Computed values

Crystal	Symmetry	System	Theory	Remark	Result	expt.
Ta2SnO6	No. 12	biaxial ε∥ = -2.4%, (001) plane	TM	-	calculated Eg^dir 2.775 eV	-
Cd6Mg2Se5Te3	P3m1	-	DFT-PBEsol	doubtful: the gap is so narrow that the bands may be inverted	electron effective mass m* 0.07 mₑ	-
WTa2Se6	No. 187	-	rev-vdW-DF2	-	calculated VBM–CBM gap 0.00 eV	-
Mg6TiO8	No. 225	uniaxial [001] strain of +2%	DFT-PBEsol	doubtful	electron effective mass m* 2.81 mₑ	-
In7Te	No. 225	uniaxial [110] strain of -0.75%	MACE-MPA-0 (machine-learned potential)	-	volume 28.4 Å³ per atom	-
KCdCO3F	No. 187	at 1.5 gigapascals	GLLB-SC	-	calculated VBM–CBM gap 4.59 eV	KCdCO3F (P-6m2) at ambient pressure: optical gap 5.11 eV (powder, diffuse reflectance)
C50H48N6O2	No. 2	-	PBE0	-	calculated Eg^dir 1.794 eV	-
Sr2IrPtGa4	No. 38	biaxial ε∥ = -1.5%, (001) plane	DFT-r2SCAN	-	volume 21.2 Å³ per atom	-
Fe5Al3	Cmmm	+1.5% uniaxial strain along [001], other dimensions held	BEEF-vdW	doubtful	reflectance at 589 nm 59.09 %; refractive index at a wavelength of 589 nm 2.844; imaginary part of the refractive index at 589 nm 3.610; refractive index at a wavelength of 193 nm 1.885; imaginary part of the refractive index at 193 nm 1.870	-
SiO2	No. 180	uniaxial [0001] strain of +0.8%	DFT (LDA)	-	ΔE vs. the undeformed cell 0.238 meV atom⁻¹; uniaxial stress σ (positive in tension) 0.788 GPa	-
Ti2FeIr2CuGa2	I222	-	DFT-PBEsol	-	E_f -0.57 eV/atom	-
Y3ScO6	No. 148	-	HSE06+BSE	-	refractive index at 589 nm including excitonic effects 2.060	-